First-principles data

DFT (LDA) predicts that MgZnS$_2$ (P-4m2) has a shear modulus (Hill average) of 25.48 GPa, a Young's modulus (Hill average) of 68.47 GPa, an energy of mixing from ZnS and MgS in the F-43m structure of 17.14 meV/atom, a Poisson's ratio (Hill average) of 0.344, a longitudinal speed of sound in a polycrystal of 5.807 km/s and a transverse speed of sound in a polycrystal of 2.834 km/s. When AlSb (F-43m) at ambient pressure is measured, the shear modulus is 31.9 GPa and the C11 is 87.7 GPa. When AlSb (ZnS type, F-43m) at ambient pressure is measured, the C12 is 44.2 GPa (single crystal, adiabatic). When AlSb (sphalerite, F-43m) at ambient pressure is measured, the C44 is 41.55 GPa (300 K, ultrasonic wave propagation). When AlSb (zincblende, F-43m) at ambient pressure is measured, the Young's modulus is 79.4 GPa (isotropic polycrystal average). DFT-PBEsol gives aluminum antimonide (AlSb) (under 2 GPa) a shear modulus (Hill average) of 28.88 GPa, a Young's modulus (Hill average) of 75.06 GPa, an elastic constant C11 of 88.50 GPa, an elastic constant C12 of 49.46 GPa and an elastic constant C44 of 37.54 GPa. DFT-PBEsol predicts that half-Heusler NbCoSb (F-43m) has a bulk modulus of 175 GPa. DFT-PBEsol gives AlB$_3$N$_4$ (P-43m) an energy of formation of -1.11 eV/atom. PET-OMAD-S (machine-learned potential) predicts that Ir$_2$CuAl (P4/mmm) (remark: without LO-TO splitting) has a top optical phonon of 317 cm-1. PET-OMAD-S (machine-learned potential) predicts that IrCu (P-6m2) (remark: without LO-TO splitting) has a top optical phonon of 246 cm-1. Measurements on TlBiS2 (R-3m) at ambient pressure find a bulk modulus of 37.6 GPa. PET-OMAD-S (machine-learned potential) predicts that thallium bismuth sulfide (TlBiS$_2$) (R-3m) (under 6 GPa) has a bulk modulus of 73 GPa. As measured, unstrained KTaO3 (perovskite, Pm-3m) has a band gap of 3.5 eV (approximate). GW (G0W0@PBE) gives cubic perovskite KTO (uniaxial [001] strain of -1.5%) a calculated band gap of 3.24 eV. Experiment gives unstrained TiN (Fm-3m) a longitudinal speed of sound of 9.4 km/s (Brillouin scattering), a transverse speed of sound of 5.72 km/s (Brillouin scattering) and a Debye temperature of 650 K. PET-OMAD-S (machine-learned potential) gives TiN (Fm-3m) (on the lattice of TiC) a longitudinal speed of sound in a polycrystal of 8.428 km/s, a transverse speed of sound in a polycrystal of 5.102 km/s and an elastic Debye temperature of 782.0 K. DFT-PBEsol predicts that ZrSiC$_2$ (R3m) has a mean electron mass of 0.49 m_e. mBJ predicts that NaN3 (R-3m) has a hole mass (harmonic mean over directions) of 2.908 m_e. DFT-PBEsol gives β-lithium nitride (P6$_3$/mmc) (uniaxial [1-100] strain of +1.5%) a mean transverse strain of -0.344 %.